DFT results

[PET-OMAD-S (machine-learned potential)] intermetallic Ti2VAu in Ama2: bulk modulus = 154 GPa
[HSE06] vanadium iron phosphide VFeP in P6_3/mmc: bulk modulus = 260 GPa
[PET-OMAD-S (machine-learned potential)] Ca3BiBrCl2 in P4/mmm: bulk modulus = 33 GPa
[PBEsol] rubidium potassium sodium phosphide RbKNaP in P6_3mc: bulk modulus = 17 GPa
[PBEsol] TiSi4C5 in P3m1: bulk modulus = 208 GPa
[PET-MAD-S 1.6 (machine-learned potential)] intermetallic Rh7Sn in Fm-3m: bulk modulus = 228 GPa
[PBEsol] ordered GaP0.6As0.2Sb0.2 in R3m: bulk modulus = 71 GPa
[PBEsol] LaTeF in P6_3/mmc: bulk modulus = 75 GPa
[PBEsol] V2Pd in Fmmm: bulk modulus = 213 GPa
[PBEsol] intermetallic AuCuZn4 in C2/m: bulk modulus = 125 GPa
[MACE-MPA-0 (machine-learned potential)] lanthanum indium sulfide LaInS2 in P6_3/mmc: bulk modulus = 29 GPa
[PBEsol] InCdGaF6 in P312: bulk modulus = 34 GPa
[PET-OMAD-S (machine-learned potential)] CsPOBrCl3 in P1: bulk modulus = 7 GPa
[PET-OMAD-S (machine-learned potential)] monoclinic WP2: bulk modulus = 188 GPa [measured: WP2 (Cmc21): bulk modulus = 234 GPa (equation-of-state fit to compression data)]
[PBEsol] Ni3ZnAl2 in P4/mmm: bulk modulus = 172 GPa
[PBEsol] yttrium tin nitride YSn2N3 in P-3m1: bulk modulus = 150 GPa